Simulation summary

Formula & Space group & System & Functional & Remark & Result & experiment \\
\hline
orthorhombic W$_{3}$Lu$_{2}$O$_{12}$ & - & $\mathrm{Al_{i}}$ & r²SCAN & - & E$_{bind}$ (single Al interstitial) -1.65 eV; single-Al insertion potential -0.55 V; ΔV on adding one Al atom -48.4 Å^3; change in the cell's net magnetic moment due to a single aluminum interstitial 1 μ_B & - \\
trigonal Mo$_{4}$Nb$_{3}$Ti$_{2}$(11$\bar{2}$1) surface & P$\bar{3}$m1, no. 164 & - & r²SCAN & - & E$_{vac}$ − E$_{F}$ 4.05 eV & - \\
tetragonal AgPdHf$_{4}$ & P4/mmm, no. 123 & - & r²SCAN & - & incompressibility 131 GPa & - \\
triclinic CdGe$_{2}$O$_{5}$ & P$\bar{1}$, no. 2 & - & r²SCAN & - & mean atomic volume 11.3 Å^3/atom & - \\
orthorhombic Ga$_{2}$RhLa$_{5}$ & Pbam, no. 55 & $\mathrm{Br_{i}}$ & r²SCAN & for that concentration alone, with the framework broken & E$_{bind}$ (single Br interstitial) 2.29 eV & - \\
orthorhombic Mo$_{2}$Nb$_{2}$Ta(131) surface & Cmcm, no. 63 & - & r²SCAN & - & E$_{vac}$ − E$_{F}$ 4.35 eV & - \\
rhombohedral IrSc$_{3}$O$_{6}$ & R$\bar{3}$, no. 148 & $\mathrm{Li_{Ir}}$ & r2SCAN, against HSE06's band edges & - & min(E$_{T}$ − E$_{V}$, E$_{C}$ − E$_{T}$) for the deepest defect level 0.86 eV & - \\
cubic CoSbTe & P2$_{1}$3, no. 198 & - & r2SCAN+rVV10 & - & mean atomic volume 20.1 Å^3/atom & - \\
TlSr20Au7O32 & I-42m & - & r2SCANh & - & calculated bandgap 2.83 eV & - \\
SiSeS & P21/c & Ti on Si's site & the study of a defect (r2SCAN+rVV10, against HSE06's band edges, with one trapped carrier's self-interaction removed) & - & E$_{f}$(defect) at E$_{F}$ = (E$_{V}$ + E$_{C}$)/2 for the most favorable chemical potentials 0.97 eV & - \\
monoclinic PdSe$_{2}$O$_{5}$ & C2/c, no. 15 & - & HSE06+D3 & - & calculated bandgap 3.00 eV & - \\
LiScSi2O6 & C2/c & - & r2SCAN+rVV10 & - & mean atomic volume 10.9 Å^3/atom & volume 11.02 Å³/atom (diffraction) \\